DFT results

ordered Sn0.5Si0.5O2 in I-4, No. 82, +4.5% biaxial strain in the (001) plane
functional: GAM
calculated minimum direct energy gap: 3.242 eV

27R-silicon carbide in R3m, No. 160
functional: vdW-DF2
calculated minimum direct energy gap: 3.676 eV
expt.: SiC (cubic, F-43m): smallest direct gap 6.0 eV (300 K)

rhodium vanadate in I41md, No. 109
functional: r²SCAN
calculated minimum direct energy gap: 0.397 eV

Ir1 Li1 Sn1 Zr1 in F-43m, No. 216
functional: HSE06
calculated minimum direct energy gap: 2.658 eV

Ruddlesden-Popper barium orthostannate in I4/mmm, No. 139
functional: HSE06
calculated minimum direct energy gap: 4.792 eV

hafnium diselenide in R-3m, No. 166, at 1 GPa
functional: HSE06+D3(BJ)
calculated minimum direct energy gap: 2.177 eV
expt.: HfSe2 (1T, P-3m1) at ambient pressure: smallest direct gap 2.02 eV (reflectivity)

Cd1 S1 Te2 Zn2 in I-4m2, No. 119
functional: DD-PBE0
calculated minimum direct energy gap: 1.639 eV

Mg2STe in R3m
functional: HISS+SOC
calculated minimum direct energy gap: 2.373 eV

Hg2 Se1 Te2 Zn1 in Imm2, No. 44, at 4.5 GPa
functional: HSE06
calculated minimum direct energy gap: 0.590 eV

magnesium boron nitride in P4/mmm, No. 123, -2% biaxial strain in the (001) plane
functional: AK13
calculated minimum direct energy gap: 1.783 eV

O1 Rb6 Te2 in Fm-3m, No. 225
functional: HSE06
calculated minimum direct energy gap: 2.087 eV
hole effective mass (harmonic mean over directions): 0.709 m_0

Cs1 La1 S2 in R3m, No. 160
functional: r2SCANh
calculated minimum direct energy gap: 3.781 eV